[WC] rhombohedral Ca₂N [R3̄m, #166]: density of states within about 0.2 eV of the Fermi level = 0.271 states/eV per atom, mean Fermi velocity = 5.092 10⁵ m/s, Drude plasma energy (mean over directions) = 2.771 eV, Drude plasma energy (in the basal plane) = 3.334 eV, Drude plasma energy (along c) = 0.889 eV, resistivity times mean free path, ρλ (mean over directions) = 32.46 10⁻¹⁶ Ω m² [measured: plasma energy 2.78 eV (Drude-Lorentz fit to reflectivity)]